Computed values

PBE predicts that Cu₂CdMgO₄ [No. 156] has an atomic volume of 13.1 Å3/atom. PBE predicts that SrCeO3 [P3m1] (+2.4% biaxial strain in the (0001) plane) has an atomic volume of 16.1 Å3/atom. rVV10 predicts that ThS [Fm-3m] has an atomic volume of 24.0 Å3/atom. Experiment gives it a volume of 22.93 Å³/atom (diffraction). CHGNet 0.3.0 (machine-learned potential) predicts that Na₆S₅O [No. 157] (ε_biax = -0.5% in the (0001) plane) (remark: doubtful: it relaxed to a cell whose proportions differ from the given one's by over 8%) has an atomic volume of 21.4 Å3/atom. PBEsol predicts that ordered In₀.₇₅Ga₀.₂₅P [No. 47] has an atomic volume of 19.9 Å3/atom. LDA gives Pd2Te2SeS [P3m1] (P3m1 order with 12% unlike pairs) an atomic volume of 20.1 Å3/atom. LDA predicts that YGaAl2N4 [P3m1] has an atomic volume of 12.1 Å3/atom. PBE+D4 predicts that bcc caesium has an atomic volume of 118.5 Å3/atom. In the lab, Cs (Im-3m) shows a volume of 110.45 Å³/atom (5 K, diffraction). RPBE gives ordered Hg₀.₅Zn₀.₅O [No. 156] an atomic volume of 15.7 Å3/atom. optB88-vdW gives 1T-TiTe2 [P-3m1] (at 4 GPa) an atomic volume of 25.6 Å3/atom. Experimentally, TiTe2 (P-3m1) at ambient pressure has a volume of 26.76 Å³/atom (diffraction). PBEsol predicts that TiHfPbSrO₆ [No. 47] (ε_biax = +3% in the (001) plane) has an atomic volume of 13.4 Å3/atom. MACE-MPA-0 (machine-learned potential) predicts that Fe6PtAu [P4/mmm] (+0.75% uniaxial strain along [110]) has an atomic volume of 13.3 Å3/atom.